First-principles data

As1 Ca1 I1 Mg1 (P-3m1)
functional: r2SCAN+rVV10
mean atomic volume: 29.2 Å^3/atom

C12 Nb16 Sn5 (P6_3/mmc)
functional: r2SCAN+rVV10
mean atomic volume: 13.7 Å^3/atom

Ag1 Al5 S8 (Pmma)
functional: r2SCAN+rVV10
mean atomic volume: 18.3 Å^3/atom

TaVO4 (P2/c)
functional: r2SCAN+rVV10
mean atomic volume: 10.8 Å^3/atom

α-CsCl (Pm-3m)
functional: r2SCAN+rVV10
mean atomic volume: 34.1 Å^3/atom
expt.: volume = 35.04 Å³/atom (diffraction)

B2 Ga1 Mn2 (R-3m)
functional: BEEF-vdW
mean atomic volume: 10.3 Å^3/atom

Cd7 Mg24 P1 S31 Tl1 (R3m)
functional: r2SCANh
mean atomic volume: 23.4 Å^3/atom

K1 P4 Pa2 Sc1 (R-3m)
functional: r2SCAN
mean atomic volume: 23.9 Å^3/atom